Crystal & Symmetry & Case & Method & Result & experimental value \\
\hline
rhombohedral PdBr2 & R-3m, #166 & - & r²SCAN+rVV10, harmonic & lowest optical phonon at Γ (negative if imaginary) by r2SCAN 111 cm⁻¹; highest phonon at Γ without the LO shift by r2SCAN 176 cm⁻¹; lowest phonon among the waves that double the cell (negative if imaginary) by r2SCAN 22 cm⁻¹; most imaginary phonon (negative, or 0 if there is none) by r2SCAN 0 cm⁻¹; top of the phonon spectrum by r2SCAN 183 cm⁻¹; mean phonon frequency by r2SCAN 123 cm⁻¹ & - \\
Ca3SbN & Pm-3m & - & r²SCAN+rVV10, harmonic & lowest optical phonon at Γ (negative if imaginary) by r2SCAN 118 cm⁻¹; highest phonon at Γ without the LO shift by r2SCAN 330 cm⁻¹; lowest phonon among the waves that double the cell (negative if imaginary) by r2SCAN 76 cm⁻¹; most imaginary phonon (negative, or 0 if there is none) by r2SCAN 0 cm⁻¹; top of the phonon spectrum by r2SCAN 481 cm⁻¹; mean phonon frequency by r2SCAN 208 cm⁻¹ & - \\
cubic RbPaSe3 & Pm-3m, #221 & element: Rb & r²SCAN+rVV10, harmonic & lowest optical phonon at Γ (negative if imaginary) by r2SCAN 51 cm⁻¹; highest phonon at Γ without the LO shift by r2SCAN 195 cm⁻¹; lowest phonon among the waves that double the cell (negative if imaginary) by r2SCAN -27 cm⁻¹; most imaginary phonon (negative, or 0 if there is none) by r2SCAN -27 cm⁻¹; top of the phonon spectrum by r2SCAN 272 cm⁻¹; frequency of the octahedra's tilt (negative if imaginary) by r2SCAN -27 cm⁻¹ & - \\
rhombohedral NaNbN2 & R-3m, #166 & - & r²SCAN, harmonic & lowest optical phonon at Γ (negative if imaginary) by r2SCAN -140 cm⁻¹; highest phonon at Γ without the LO shift by r2SCAN 661 cm⁻¹; lowest phonon among the waves that double the cell (negative if imaginary) by r2SCAN -154 cm⁻¹; most imaginary phonon (negative, or 0 if there is none) by r2SCAN -154 cm⁻¹; top of the phonon spectrum by r2SCAN 691 cm⁻¹ & - \\
cubic LiBa2Cd & Fm-3m, #225 & - & r²SCAN, harmonic & lowest optical phonon at Γ (negative if imaginary) by r2SCAN 53 cm⁻¹; highest phonon at Γ without the LO shift by r2SCAN 204 cm⁻¹; lowest phonon among the waves that double the cell (negative if imaginary) by r2SCAN 32 cm⁻¹; most imaginary phonon (negative, or 0 if there is none) by r2SCAN 0 cm⁻¹; top of the phonon spectrum by r2SCAN 211 cm⁻¹; mean phonon frequency by r2SCAN 91 cm⁻¹ & - \\
tetragonal Ra4BiAsO & I4mm, #107 & - & r²SCAN, harmonic & lowest optical phonon at Γ (negative if imaginary) by r2SCAN 30 cm⁻¹; highest phonon at Γ without the LO shift by r2SCAN 258 cm⁻¹; lowest phonon among the waves that double the cell (negative if imaginary) by r2SCAN 11 cm⁻¹; most imaginary phonon (negative, or 0 if there is none) by r2SCAN 0 cm⁻¹; top of the phonon spectrum by r2SCAN 332 cm⁻¹; mean phonon frequency by r2SCAN 92 cm⁻¹ & - \\
tetragonal SrCu2GeS4 & I-42m, #121 & element: Cu & r²SCAN, harmonic & lowest optical phonon at Γ (negative if imaginary) by r2SCAN 53 cm⁻¹; highest phonon at Γ without the LO shift by r2SCAN 403 cm⁻¹; lowest phonon among the waves that double the cell (negative if imaginary) by r2SCAN 53 cm⁻¹; most imaginary phonon (negative, or 0 if there is none) by r2SCAN 0 cm⁻¹; top of the phonon spectrum by r2SCAN 419 cm⁻¹; mean phonon frequency by r2SCAN 183 cm⁻¹ & - \\
monoclinic Li3ZnAlS4 & P21, #4 & - & r²SCAN, harmonic & lowest optical phonon at Γ (negative if imaginary) by r2SCAN 67 cm⁻¹; highest phonon at Γ without the LO shift by r2SCAN 478 cm⁻¹; lowest phonon among the waves that double the cell (negative if imaginary) by r2SCAN 46 cm⁻¹; most imaginary phonon (negative, or 0 if there is none) by r2SCAN 0 cm⁻¹; top of the phonon spectrum by r2SCAN 507 cm⁻¹; mean phonon frequency by r2SCAN 258 cm⁻¹ & - \\
cubic LiCuS & F-43m, #216 & - & r²SCAN, harmonic & lowest optical phonon at Γ (negative if imaginary) by r2SCAN 153 cm⁻¹; highest phonon at Γ without the LO shift by r2SCAN 381 cm⁻¹; lowest phonon among the waves that double the cell (negative if imaginary) by r2SCAN 82 cm⁻¹; most imaginary phonon (negative, or 0 if there is none) by r2SCAN 0 cm⁻¹; top of the phonon spectrum by r2SCAN 437 cm⁻¹; mean phonon frequency by r2SCAN 235 cm⁻¹ & - \\
L10 TiGa & - & - & r²SCAN, harmonic & lowest optical phonon at Γ (negative if imaginary) by r2SCAN 202 cm⁻¹; highest phonon at Γ without the LO shift by r2SCAN 271 cm⁻¹; lowest phonon among the waves that double the cell (negative if imaginary) by r2SCAN 94 cm⁻¹; most imaginary phonon (negative, or 0 if there is none) by r2SCAN 0 cm⁻¹; top of the phonon spectrum by r2SCAN 331 cm⁻¹; mean phonon frequency by r2SCAN 195 cm⁻¹ & - \\
orthorhombic Cs6AuSbTe & Imm2, #44 & - & r²SCAN+rVV10, harmonic & lowest optical phonon at Γ (negative if imaginary) by r2SCAN 26 cm⁻¹; highest phonon at Γ without the LO shift by r2SCAN 88 cm⁻¹; lowest phonon among the waves that double the cell (negative if imaginary) by r2SCAN 13 cm⁻¹; most imaginary phonon (negative, or 0 if there is none) by r2SCAN 0 cm⁻¹; top of the phonon spectrum by r2SCAN 99 cm⁻¹; mean phonon frequency by r2SCAN 51 cm⁻¹ & - \\
hexagonal BaTiO3 & P63/mmc, #194 & - & r²SCAN+rVV10, harmonic & lowest optical phonon at Γ (negative if imaginary) by r2SCAN -118 cm⁻¹; highest phonon at Γ without the LO shift by r2SCAN 784 cm⁻¹; lowest phonon among the waves that double the cell (negative if imaginary) by r2SCAN -94 cm⁻¹; most imaginary phonon (negative, or 0 if there is none) by r2SCAN -118 cm⁻¹; top of the phonon spectrum by r2SCAN 784 cm⁻¹ & BaTiO3 (tetragonal perovskite, P4mm): highest zone-centre phonon 520 cm⁻¹ (powder, 300 K, Raman spectroscopy) \\
ThNI & P4/nmm & - & r²SCAN+rVV10, harmonic & lowest optical phonon at Γ (negative if imaginary) by r2SCAN 63 cm⁻¹; highest phonon at Γ without the LO shift by r2SCAN 571 cm⁻¹; lowest phonon among the waves that double the cell (negative if imaginary) by r2SCAN 17 cm⁻¹; most imaginary phonon (negative, or 0 if there is none) by r2SCAN 0 cm⁻¹; top of the phonon spectrum by r2SCAN 662 cm⁻¹; mean phonon frequency by r2SCAN 225 cm⁻¹ & - \\
tetragonal FrIF & I4/mmm, #139 & - & r²SCAN+rVV10, harmonic & lowest optical phonon at Γ (negative if imaginary) by r2SCAN 22 cm⁻¹; highest phonon at Γ without the LO shift by r2SCAN 232 cm⁻¹; lowest phonon among the waves that double the cell (negative if imaginary) by r2SCAN 10 cm⁻¹; most imaginary phonon (negative, or 0 if there is none) by r2SCAN 0 cm⁻¹; top of the phonon spectrum by r2SCAN 273 cm⁻¹; mean phonon frequency by r2SCAN 95 cm⁻¹ & - \\
cubic Ra2BiTaO6 & Fm-3m, #225 & - & r²SCAN, harmonic & lowest optical phonon at Γ (negative if imaginary) by r2SCAN -46 cm⁻¹; highest phonon at Γ without the LO shift by r2SCAN 782 cm⁻¹; lowest phonon among the waves that double the cell (negative if imaginary) by r2SCAN 39 cm⁻¹; most imaginary phonon (negative, or 0 if there is none) by r2SCAN -46 cm⁻¹; top of the phonon spectrum by r2SCAN 782 cm⁻¹; frequency of the octahedra's tilt (negative if imaginary) by r2SCAN -46 cm⁻¹ & - \\
trigonal CuScS2 & P3m1, #156 & - & r²SCAN, harmonic & lowest optical phonon at Γ (negative if imaginary) by r2SCAN 100 cm⁻¹; highest phonon at Γ without the LO shift by r2SCAN 371 cm⁻¹; lowest phonon among the waves that double the cell (negative if imaginary) by r2SCAN 49 cm⁻¹; most imaginary phonon (negative, or 0 if there is none) by r2SCAN 0 cm⁻¹; top of the phonon spectrum by r2SCAN 400 cm⁻¹; mean phonon frequency by r2SCAN 210 cm⁻¹ & - \\